{"compound": "La3BeInS7", "space_group": "P6_3, hexagonal", "method": "HSE06", "computed band gap [eV]": 2.58}
{"compound": "Li3Er2ScSe6", "space_group": "C2/m, monoclinic", "method": "r²SCAN", "remark": "4f levels left out", "computed band gap [eV]": 1.83}
{"compound": "Mo6ZnSi", "space_group": "Pm-3, cubic", "method": "r²SCAN", "computed band gap [eV]": 0.00}
{"compound": "MgIn2Te4", "space_group": "I-4, tetragonal", "method": "HSE06", "computed band gap [eV]": 2.03}
{"compound": "KCuFe(PO4)2", "space_group": "P2_1/c, monoclinic", "method": "r2SCAN+U", "computed band gap [eV]": 1.70}
{"compound": "AgTiTe3", "space_group": "P2_1/m, monoclinic", "method": "HSE06", "computed band gap [eV]": 0.00}
{"compound": "RbSrBiBr6", "space_group": "P-31c, trigonal", "method": "HSE06", "computed band gap [eV]": 4.68}
{"compound": "MgMnP2O7", "space_group": "P21/c", "method": "HSE06", "computed band gap [eV]": 5.57}
{"compound": "HgPuH2Cl8", "space_group": "P-1, triclinic", "method": "HSE06", "computed band gap [eV]": 2.47}
{"compound": "KNa2P3O6N3H3·2H2O", "space_group": "P-1, triclinic", "method": "r²SCAN", "computed band gap [eV]": 5.63}
{"compound": "HfZrS4", "space_group": "C2/m, monoclinic", "method": "HSE06", "computed band gap [eV]": 1.65}
{"compound": "K2InVCl6", "space_group": "P-1, triclinic", "method": "HSE06", "computed band gap [eV]": 1.71}
{"compound": "AgMnO2", "space_group": "C2/m, monoclinic", "experiment": "band gap 1.43 eV (powder, indirect optical transition)", "method": "HSE06", "computed band gap [eV]": 2.40}
{"compound": "AlTa3S6", "space_group": "P63/mcm", "method": "HSE06", "computed band gap [eV]": 0.12}
{"compound": "Ba2SrYSe4", "space_group": "P2/m, monoclinic", "method": "r2SCAN+rVV10", "computed band gap [eV]": 0.00}
{"compound": "trigonal Te", "experiment": "band gap 0.33 eV", "method": "HSE06", "computed band gap [eV]": 0.60}
{"compound": "SnSO4", "space_group": "P2_1/c, monoclinic", "method": "HSE06", "computed band gap [eV]": 5.50}
{"compound": "In2Se3", "space_group": "C2/m, monoclinic", "experiment": "In2Se3 (α): band gap 1.2 eV", "method": "HSE06", "computed band gap [eV]": 0.91}
{"compound": "CsNiThSe3", "space_group": "P-1, triclinic", "method": "HSE06", "computed band gap [eV]": 1.83}
{"compound": "Ni2RhI6", "space_group": "C2/m", "method": "r2SCAN+U+rVV10", "computed band gap [eV]": 0.00}
{"compound": "Ca2AlNbO6", "space_group": "C2/m", "method": "r²SCAN", "computed band gap [eV]": 3.76}
{"compound": "GdFe2Ge2", "space_group": "I4/mmm, tetragonal", "method": "r²SCAN", "computed band gap [eV]": 0.00}
{"compound": "Zr2Pt4Zn3", "space_group": "C2/m, monoclinic", "method": "r²SCAN", "computed band gap [eV]": 0.00}
{"compound": "YCu4Ga", "space_group": "F-43m, cubic", "method": "HSE06", "computed band gap [eV]": 0.00}
{"compound": "TlAg2CoF8", "space_group": "P2/m, monoclinic", "method": "HSE06", "computed band gap [eV]": 2.27}
{"compound": "K3MoCl6", "space_group": "P21/c", "method": "HSE06", "computed band gap [eV]": 3.74}
{"compound": "NiTi2Te4", "space_group": "C2/m, monoclinic", "method": "r²SCAN", "computed band gap [eV]": 0.00}
{"compound": "Bi2O3", "space_group": "Pbcn, orthorhombic", "experiment": "Bi2O3 (phase not stated): band gap 2.8 eV (300 K, direct)", "method": "r2SCAN+rVV10", "computed band gap [eV]": 2.70}
{"compound": "Mg8Au3Bi2", "space_group": "Cmmm", "method": "r²SCAN", "computed band gap [eV]": 0.00}
{"compound": "KMnPuS3", "space_group": "Cmcm, orthorhombic", "method": "HSE06", "computed band gap [eV]": 2.60}
{"compound": "MgZn4Al", "space_group": "Immm, orthorhombic", "method": "r²SCAN", "computed band gap [eV]": 0.00}
{"compound": "KOsOF4", "space_group": "C2/m, monoclinic", "method": "HSE06", "computed band gap [eV]": 2.52}